First-principles data

crystal; symmetry; case; measured; method; mean atomic volume [A^3/atom]
Ba2 In1 Sb1 Se5; Cmc2_1, no. 36; -; volume = 29.56 Å³/atom (153 K, diffraction); SevenNet-0+D3(BJ) (machine-learned potential); 29.8
Sb1 Sc1 Se2 Te1; R3m, no. 160; -; -; r2SCAN+rVV10; 27.3
half-Heusler NbCoSb; F-43m; +1.6% biaxial strain in the (001) plane; -; LDA; 17.0
Ni2 Pt1 Ru1 Si4; Pm, no. 6; -; -; PBE; 13.4
Y3Ga2Al3N8; Pm; -; -; PBEsol; 13.1
Co3 Ge2 Si1 Ta3; P-6, no. 174; -; -; MACE-MPA-0 (machine-learned potential); 13.8
Mg2 S1 Se1; P3m1, no. 156; -; -; PBEsol; 24.8
Lu2GaP3; P-6m2; -; -; PET-OMat-S (machine-learned potential); 20.3